Computed values

## Ti4NbAl5 [Cm], neutral Ti-site vacancy (next to 9 Al and 3 Ti), 30 atoms per supercell
r²SCAN+D3(BJ)-ATM results
density of states N(E) averaged over approximately E_F ± 0.4 eV: 0.733 states/eV per atom

## ZrO2I2 [P-1]
r²SCAN+D3(BJ) results
remark: doubtful
electron band mass: 2.37 m_e

## YRh2GaSi [P4/nmm]
BEEF-vdW results
remark: doubtful: it includes the strain energy of another functional's geometry
formation enthalpy: -0.95 eV per atom

## Rb2UO4 (rubidium uranate) [I4/mmm], (100) surface, 4.3 Å slab
HSE06 results
computed band-gap energy: 3.72 eV

## Ba4Ru3O10 [Cmce], Fe substituting for Ru (site 1 of 2), 1 in 6
r²SCAN+rVV10 results
remark: doubtful: it includes the strain energy of another functional's geometry
substitution energy: -1.02 eV

## LaRuCoB2 [I-4m2], neutral La-site vacancy, 25-atom supercell, referenced to the pure elements
MACE-MPA-0 (machine-learned potential) results
defect formation enthalpy ΔH_f: 3.51 eV

## L12 ScRh3, (311) surface, 7.0 Å slab
HSE06 results
electron work function: 4.06 eV

## Ca3SiO [Imma], S substituting for O, doped with 8.33% sulfur
B3LYP results
computed largest E_g near the Fermi energy: 1.340 eV
computed highest occupied to lowest unoccupied eigenvalue gap: 1.340 eV
experimental value: undoped Ca3SiO (Imma): band gap 0.87 eV (powder, diffuse reflectance)

## Ga5Al3N6As2 [P3m1], S substituting for As (next to 4 Ga), site fraction 1/6
MS1 results
remark: doubtful: it includes the strain energy of another functional's geometry
substitution energy: -2.24 eV

## MnFe2Al3, thin (101)-oriented layer, slab thickness ca. 8 Å, Miller indices {310} referred to the underlying cubic lattice
AM05 results
electron work function: 3.86 eV

## HfCo2P2 [P-3m1], (10-11) surface, 13.9 Å slab
PBEsol results
electron work function: 4.45 eV

## W3MoS4Se2Te2 [P3m1], Cl substituting for S (site 4 of 4), site fraction 1/16
rVV10 results
computed highest occupied to lowest unoccupied eigenvalue gap: 0.000 eV

## Hg2GeTe4 [I-4]
r2SCAN results
computed largest E_g near the Fermi energy: 0.458 eV
computed highest occupied to lowest unoccupied eigenvalue gap: 0.458 eV
experimental value: band gap 0.4 eV (polycrystal, Goldsmid-Sharp estimate from the measured Seebeck maximum)

## Sc2Ti2CBi2, thin (001)-oriented layer, ≈15-Å-thick layer with the outermost Sc substituted by Hf, indices in the ordered crystal's lattice basis
PBEsol results
average nearest-neighbor distance ⟨d_NN⟩: 2.386 Å
separation of the outermost nuclei along the surface normal: 12.22 Å
separation between a replacement atom and the closest atom in the rest of the thin film: 2.131 Å

## CsRb2MgBr5 [Immm], neutral Br-site vacancy (next to 2 Mg), 36 atoms per supercell
SCAN+rVV10 results
computed largest E_g near the Fermi energy: 3.231 eV
computed highest occupied to lowest unoccupied eigenvalue gap: 0.547 eV

## BeZn2Hg2Te5 [Pm]
r2SCAN results
D_calc: 6.521 g/cm^3
average nearest-neighbor distance ⟨d_NN⟩: 2.626 Å
length of lattice vector a: 7.611 Å
lattice parameter b: 4.388 Å
unit-cell edge length c: 18.17 Å
interaxial angle β in the conventional cell: 98.28 °